Simulation summary

crystal; space group; case; method; result; expt.
InTe; No. 194; -; PBE+D3(BJ); volume 35 Å³/atom; InTe (Fm-3m): volume 29.22 Å³/atom (diffraction)
ordered CoAgIn1.5Al1.5; No. 6; biaxially strained by -3% in the (001) plane; PBEsol; mean in-plane stress, positive in tension -4.410 GPa; -
rutile-type WO2; -; -; PBEsol; volume 11 Å³/atom; WO2 (P21/c): volume 11.09 Å³/atom (diffraction)
GdFeGe2O7; No. 67; -; PBE+U; largest spin moment on one atom 6.850 μB; -